Calculations on the (010) facet of Hg3STe2 (space group Imm2) (6.7 Å slab) with HSE yield a calculated bandgap of 1.53 eV.
With HSE, we obtain for As_Ir in L10 VIr (space group P4/mmm) (site fraction 1/16) a density of states N(E) averaged over approximately E_F ± 0.4 eV of 0.603 states/eV per atom.
Calculations on neutral V_C (2-fold site) in lead(II) squarate (space group I41/amd) (36-atom simulation cell, with respect to the elemental phases) with rev-vdW-DF2 (remark: doubtful: it includes the strain energy of another functional's geometry) yield an E_f of 1.83 eV.
Calculations on a neutral Pt-on-Sc antisite (11-fold site) in Sc6PtTe2 (space group P31m) (27-atom cell, from the pure elements) with r²SCAN yield an E_f of -0.21 eV.
Calculations on Zr2TiN2 (space group C2/m) with r²SCAN yield a volume per atom of 13.5 Å3/atom.
Calculations on cubic boron monoarsenide (space group F-43m) with EV93 yield a calculated largest E_g near the Fermi energy of 1.439 eV and a calculated energy gap between occupied and unoccupied states of 1.439 eV. Experimentally, it has a band gap of 1.82 eV (cubic (zinc blende), single crystal, 300 K, UV-visible absorption).
With HISS, we obtain for the (010) surface of Cu2SnS3 (space group Fdd2) (11.4 Å film) a calculated bandgap of 1.35 eV.
With TASK, we obtain for a sheet of AgP2VS6 (remark: not the ground state; doubtful) a calculated largest E_g near the Fermi energy of 1.047 eV.